* BiAuOSe (Cmme, #67): DFT (PBEsol) average volume per atom 19.1 Å^3/atom
* tetragonal scheelite BVO, (001) in-plane biaxial strain of -2%: DFT (r2SCAN) average volume per atom 12.5 Å^3/atom [observed: unstrained BiVO4 (Pbcn): volume = 13.51 Å³/atom (diffraction)]
* Ta2C (R-3m): r2SCAN+D3(BJ)+SOC average volume per atom 13.8 Å^3/atom [observed: Ta2C (P-3m1): volume = 13.77 Å³/atom (293 K, diffraction)]
* Ca2Al3GaTe8 (Pm, #6): DFT (r2SCAN) average volume per atom 32.1 Å^3/atom
* HfSnS3Te (P3m1): HSE06+D3(BJ) average volume per atom 23.6 Å^3/atom
* SrAgO2 (P4/mmm, #123): OFR2 average volume per atom 14.6 Å^3/atom
* MgLaNi2P2 (P-3m1, #164): SevenNet-l3i5 (machine-learned potential) average volume per atom 16.1 Å^3/atom
* In2N (R-3m, #166): DFT (r2SCAN) average volume per atom 17.3 Å^3/atom
* Sr6S5Se (C2/m, #12), (001) in-plane biaxial strain of +0.75%: DFT (r2SCAN) average volume per atom 28.4 Å^3/atom
* Si3GeS8 (I-42m, #121): MACE-MPA-0+D3(BJ) (machine-learned potential) average volume per atom 20.8 Å^3/atom
* LiZrPtGa (F-43m, #216), (001) in-plane biaxial strain of +3%: SCAN+rVV10 average volume per atom 15.8 Å^3/atom
* In3NP2 (C222, #21): hybrid DFT (HSE06) average volume per atom 21.8 Å^3/atom
* HfTiSn2 (P4/mmm, #123): optB88-vdW average volume per atom 21.5 Å^3/atom
* RbHgBiBr3Cl3 (P1, #1): MACE-MPA-0 (machine-learned potential) average volume per atom 39.2 Å^3/atom
* Pb4Hg3S6Se (R3m), at 1 GPa: r2SCAN+rVV10 average volume per atom 30.1 Å^3/atom
* cooperite (platinum(II) sulfide), (100) in-plane biaxial strain of -3%: GFN1-xTB (tight binding) average volume per atom 18.4 Å^3/atom [observed: unstrained PtS (P42/mmc): volume = 18.36 Å³/atom (diffraction)]
* HfZrGe2O8 (I-4m2, #119), (100) in-plane biaxial strain of -0.8%: DFT (PBEsol) average volume per atom 11.5 Å^3/atom
* FeSnF6 (R-3): DFT (r2SCAN) average volume per atom 13.7 Å^3/atom [observed: volume = 14.09 Å³/atom (diffraction)]
* Ga4AlP4As (Imm2): BEEF-vdW average volume per atom 21.5 Å^3/atom
* Ba2PbGeO6 (P21): DFT (PBEsol) average volume per atom 18.0 Å^3/atom
* AgZnSO4F (C2/c, #15): PBEsol+D3 average volume per atom 11.7 Å^3/atom
* Pb2CdO2Cl2 (C2/m, #12): rVV10 average volume per atom 22.1 Å^3/atom
* Sc3Pt2Zn (P4/mmm, #123): DFT (PBEsol) average volume per atom 17.5 Å^3/atom
* Ge2Sn (P4/nmm, #129): DFT (PBEsol) average volume per atom 21.6 Å^3/atom